DFT results

Co3Ni2Si10 (space group C2/m) / GGA-PBEsol / formation enthalpy -0.57 eV/atom
MnCo2 (space group P-3m1), at 2.5 GPa / GGA-PBEsol / cell volume per atom 9.9 Å³ per atom
rhombohedral Al4C3 (space group R-3m), +4.5% biaxial strain in the (11-20) plane, other dimensions held / mBJ / calculated E_g (direct) 2.395 eV
Ba2PbHf3O9 (space group P4/mmm) / MACE-MPA-0 (machine-learned potential) / cell volume per atom 14.7 Å³ per atom
GeO2 (space group C2/m) / rigid-ion Morse (force field) (remark: doubtful: it relaxed to a cell whose proportions differ from the given one's by over 8%) / Hill shear modulus 49.56 GPa / E_VRH 127.8 GPa; vs expt.: GeO2 (amorphous, vitreous): shear modulus 18.1 GPa (298 K), Young's modulus 45 GPa (77 K)
MgCdW2O8 (space group P2), uniaxial [001] strain of +3.6%, laterally clamped / GGA-PBEsol / calculated band-gap energy 2.84 eV
Cd5MgS5Se (space group P3m1), at a pressure of 0.5 GPa / r²SCAN / cell volume per atom 25.3 Å³ per atom
Pd3Au3In2 (space group R-3m) / MACE-MPA-0 (machine-learned potential) / wavenumber of the lowest-lying optical phonon at the Brillouin zone centre (negative if imaginary) 42.88 cm⁻¹
Si2SnGe (space group P-4m2) / r²SCAN / calculated band-gap energy 0.41 eV
Mn3TeO6 (space group R-3), -2% biaxial strain in the (0001) plane / GGA-PBE (remark: not the ground state) / ε_zz (z normal to the (0001) plane) 2.189 %
In (space group Im-3m), body-centred cubic before optimization / r²SCAN / calculated band-gap energy 0.00 eV; vs expt.: In (I4/mmm): band gap 0 eV (a metal, no gap)
NaSnP (space group P63mc) / r²SCAN / cell volume per atom 25.6 Å³ per atom